Computed values

[r2SCAN+rVV10] BiB3O6 (C2): volume per atom = 11 Å^3/atom; vs lab value: volume = 11.13 Å³/atom (diffraction)
[r2SCAN] Pt2Al (P-62m): volume per atom = 15 Å^3/atom
[r2SCAN+U] FeZrSbO6 (P312): volume per atom = 12 Å^3/atom
[r2SCAN] Y3Ir2PdSn3 (P-62m): volume per atom = 21 Å^3/atom